## Nb₂CrSi₆ (C222, No. 21)
PET-OMat-S (machine-learned potential) results
remark: without LO-TO splitting
ω_max(Γ): 434 cm^-1

## HfZrWMo₃ (R3m, No. 160), under biaxial strain of +1.5% in the (0001) plane
GGA-PBEsol results
out-of-plane strain ε⊥ for the (0001) orientation: -1.489 %

## Na₃SbO₄ (P-43n, No. 218), under biaxial strain of +2% in the (111) plane
r²SCAN results
unit-cell parameter a: 6.215 Å
D_calc: 3.531 g/cm³
average nearest-neighbour interatomic distance: 2.059 Å
minimum distance from Sb to its nearest neighbors: 1.892 Å
longest center-to-vertex distance in the Sb coordination polyhedron: 1.894 Å

## Cs₄TiGeCl₁₂ (R-3m, No. 166), pressurized to 4 GPa
GGA-PBE results
remark: doubtful
directionally averaged hole effective mass (harmonic mean): 1.473 m_e

## GeSi₅N₈ (Pm, No. 6), uniaxially strained by +3% along [010], zero transverse strain
GGA-PBE results
computed band gap Eg: 3.45 eV

## MnFePtNi (Pmm2, No. 25), under biaxial strain of +3% in the (010) plane
PET-OMat-S (machine-learned potential) results
V/N: 13.4 A^3/atom

## NbMnFe4 (P-6m2)
GGA-PBE results
unit-cell parameter a: 4.755 Å
unit-cell parameter c: 7.786 Å
D_calc: 8.086 g/cm³
average nearest-neighbour interatomic distance: 2.490 Å

## TiHfCN (R3m)
GGA-PBEsol results
V/N: 10.8 A^3/atom

## AgCu₂Br₃ (Cmcm, No. 63)
GGA-PBEsol results
computed minimum direct band gap: 0.840 eV

## VTa₂Si₆ (Fmmm, No. 69)
GGA-PBE results
D_calc: 7.521 g/cm³
average nearest-neighbour interatomic distance: 2.631 Å
unit-cell parameter a: 4.602 Å
lattice parameter b: 8.102 Å
unit-cell parameter c: 13.77 Å
mean Ta-site bond distance (CN = 10): 2.682 Å

## CuTaS₃ (Pnma, No. 62), under biaxial strain of +1% in the (001) plane
HSE results
computed band gap Eg: 1.11 eV
observed: CuTaS3 (Pnma): optical gap = 1.0 eV (roughly, at an unstated temperature, by diffuse reflectance, on a powder)

## BAl3N4 (Pm)
GW (G0W0 from PBE) results
computed minimum direct band gap: 5.781 eV

## ScPb₂BiO₆ (P4/mmm, No. 123)
LDA results
remark: doubtful: so small a gap may close between the k-points
computed band gap Eg: 0.08 eV

## Fe₂RuPd₂Ni₃ (Pmm2, No. 25)
GGA-PBEsol results
density of states N(E) averaged over approximately EF ± 0.2 eV: 1.061 states/eV per atom
spin polarization around the Fermi energy: -8.25 %
largest atomic spin magnetic moment: 3.081 μB

## SnSi2 (I-4m2), +1.6% biaxial strain in the (110) plane, other dimensions held
r²SCAN results
computed minimum direct band gap: 0.478 eV

## MgZnO2 (R3m), +3% biaxial strain in the (0001) plane, other dimensions held
HSE06@PBE results
computed minimum direct band gap: 3.143 eV
observed: MgZnO2 (alloy, P63mc): band gap = 4.5 eV (film)